Simulation summary

Calculations on an ultrathin sheet of AuInSe<sub>2</sub> with DFT (PBE) yield a min. optical phonon freq. at Γ (imag. as negative) of 25.13 1/cm.

With HSE06 hybrid DFT, we obtain for MgGeN2 in R3m a computed electronic band gap of 1.28 eV. Experimentally, MgGeN2 (Pna21) has a band gap of 4.28 eV (film, optical transmittance).

Calculations on TaWAs<sub>2</sub> in Pmm2 (-1.5% uniaxial strain along [001]) with PET-OMAD-S (machine-learned potential) yield a V/N of 16.3 Å³ per atom.

Calculations on HfGeSi2O8 in Pmmm with optB86b-vdW yield an electron effective mass of 0.48 mₑ.

Calculations on SnB2CrO6 in P-1 with r2SCAN meta-GGA yield a largest on-site spin moment of 2.940 μ_B.

Calculations on K<sub>2</sub>RhF<sub>6</sub> in P-3m1 with r2SCAN meta-GGA yield a net magnetic moment μ of 0.11 μB/atom.

With DFT (PBEsol), we obtain for TaCoAl<sub>2</sub> in Fmmm (+1.6% uniaxial strain along [010]) a net magnetic moment μ of 0.00 μB/atom.

With DFT (PBEsol), we obtain for Hf<sub>2</sub>TiC<sub>2</sub>O in I4/mmm a DOS near E<sub>F</sub> (about ±0.2 eV) of 0.325 states/eV per atom.

Calculations on cubic Rb<sub>2</sub>SnBr<sub>6</sub> with DFT (PBEsol) (remark: doubtful) yield a directionally averaged hole effective mass (harmonic mean) of 1.293 mₑ.

With DFT (PBE), we obtain for In2BSb3 in Imm2 (-2.4% uniaxial strain along [001]) a DOS near E<sub>F</sub> (about ±0.2 eV) of 0.071 states/eV per atom.

With DFT (PBEsol), we obtain for TaNb<sub>2</sub>Ru<sub>9</sub> in P-3m1 a DOS near E<sub>F</sub> (about ±0.4 eV) of 1.099 states/eV per atom.

With PBE+D3(BJ), we obtain for AlB<sub>5</sub>N<sub>6</sub> in Amm2 a V/N of 9.8 Å³ per atom.

Calculations on GaAlO<sub>3</sub> in R3c (at 5 GPa) with DFT (PBEsol) yield a lattice parameter a of 4.857 Å, a c-axis lattice parameter of 13.09 Å, a volumetric mass density of 5.391 g/cm³, a mean nearest-neighbour distance of 1.871 Å, a distance from gallium to the closest atom in its first coordination shell of 1.903 Å and a maximum first-shell Ga–neighbour separation r<sub>max</sub> of 2.078 Å.

With AM05, we obtain for Ti<sub>2</sub>Ni in Fd-3m (remark: doubtful: the average over energy may be far from the value at the Fermi level itself, and can even change the other way) a DOS near E<sub>F</sub> (about ±0.4 eV) of 1.480 states/eV per atom.

Calculations on NiTa2O6 in P42/mnm with r2SCAN meta-GGA yield a largest on-site spin moment of 1.690 μ_B. In the lab, NiTa2O6 (P42/mnm) shows an ordered moment of 1.93 μB (tri-rutile, for Ni, 2 K, neutron powder diffraction).

Calculations on AgIn<sub>4</sub> in C2/m with DFT (PBEsol) yield a mean Ag-site bond distance (CN = 6) of 2.939 Å.

With SevenNet-0 (machine-learned potential), we obtain for WMoCo<sub>6</sub> in P-6m2 a stiffness matrix element C44 of 65.67 GPa.

Calculations on SiO<sub>2</sub> in Cc (-3.6% uniaxial strain along [010]) with PET-OMat-S (machine-learned potential) yield a V/N of 15.1 Å³ per atom. Experimentally, unstrained SiO2 (Cc) has a volume of 14.65 Å³/atom (diffraction).

With DFT (PBEsol), we obtain for BaScBO<sub>3</sub>F<sub>2</sub> in P-62c a formation enthalpy of -3.34 eV per atom.

Calculations on W4Se7S in Cm (-2% biaxial strain in the (001) plane) with PBE+D3(BJ) yield a directionally averaged hole effective mass (harmonic mean) of 0.767 mₑ, a strain energy of 7.852 meV atom⁻¹ and a mean in-plane stress (negative in compression) of -3.318 GPa.

With DFT (PBE), we obtain for Ag<sub>2</sub>InSn in Cmmm (+1% biaxial strain in the (010) plane) (remark: doubtful) a DOS near E<sub>F</sub> (about ±0.2 eV) of 0.333 states/eV per atom.

Calculations on Ti<sub>2</sub>VS<sub>2</sub>Se<sub>4</sub> in P3m1 with DFT (PBE) yield a net magnetic moment μ of 0.11 μB/atom.

With HSE06 hybrid DFT, we obtain for PbBr<sub>2</sub> in Cmce (remark: doubtful: a label or description may not fit the structure that was computed) a computed E<sub>g</sub>^dir of 3.457 eV. In the lab, PbBr2 (Pnma) shows a band gap of 4.1 eV (8 K, two-photon excitation spectroscopy).

With DFT (PBEsol), we obtain for BaTiO3 in Amm2 (remark: without LO-TO splitting) a top zone-centre optical mode of 520 1/cm. In experiments on it, the highest zone-centre phonon is 532 cm⁻¹ (Raman scattering).